crystal  symmetry  case  theory  V/N [Å^3/atom]  observed
C3H6N8  P-1, triclinic  under an applied pressure of 3 GPa  HSE06+D3(BJ)  8  C3H6N8 (P-1) at ambient pressure: volume = 8.57 Å³/atom (150 K, diffraction)
CoFe3N4  Pmm2  -  MACE-MPA-0 (machine-learned potential)  9  -
TiMoReS6  P3m1, trigonal  under an applied pressure of 4 GPa  rVV10  17  -
Cs2KVI6  Fm-3m, cubic  -  DFT-r2SCAN  45  -